Computed values

Ga2PAs (Cmm2) (-1% uniaxial strain along [100]) was studied in PBEsol, where its d_max from As to its first coordination shell equals 2.445 Å and its mean lateral strain ε_lat equals 0.229 %.
Measurements on Ga0.75Al0.25N (alloy, amorphous) find an optical gap of 4.1 eV (film, from transmission cutoff near 300 nm, UV-visible transmission). Within HSE06@PBE, ordered Ga0.75Al0.25N (Amm2) (pressure: 1.5 GPa) is found to have a theoretical electronic band gap of 3.6 eV.
Experimentally, BaZr0.5Sn0.5O3 (alloy, Pm-3m) has a band gap of 4.2 eV (UV-vis diffuse reflectance at room temperature). Ba2ZrSnO6 (P4/mmm) was studied in PBEsol, where its theoretical electronic band gap equals 2.3 eV.
Within PBE+SOC, RuVCN (P3m1) (remark: doubtful: it includes the strain energy of another functional's geometry) is found to have a formation energy per atom of -0.2 eV per atom.
NaCa2V3O10 (P4/mmm) was studied in r2SCAN, where its formation energy per atom equals -2.7 eV per atom.
Within LDA, TiW2HfSi4 (Pmm2) (-1.2% biaxial strain in the (001) plane) is found to have a mean atomic volume of 15 Å³/atom.
Within AM05, MnFeNi2 (C2/m) (uniaxially strained by -1% along [100]) (remark: not the ground state) is found to have a net spin moment of 1.4 μB/atom.
Within PBEsol, MnNiB2P2 (Pm) is found to have a mean distance d_avg of the 3 nearest atoms from the Ni site of 2.124 Å.
Within PBEsol, Ta2MoCo9 (R3m) (-1.6% (0001) biaxial strain) (remark: doubtful) is found to have an energy difference ΔE with respect to the unstrained lattice of 11.24 meV per atom.
Ta2Nb2MoC5 (R-3m) was studied in PET-MAD-S 1.6 (machine-learned potential) (remark: without LO-TO splitting), where its highest phonon wavenumber at q = 0 (without LO–TO splitting) equals 605 cm^-1.
Within PBE, BaSrGe2O6 (P4/mmm) is found to have a cell length a of 3.911 Å, a unit-cell parameter c of 7.815 Å, a density of 6.475 g/cm3 and a mean NN distance of 2.103 Å.
Within HSE06, NaCuS (P4/nmm) (+1% (001) biaxial strain) is found to have a theoretical electronic band gap of 1.6 eV.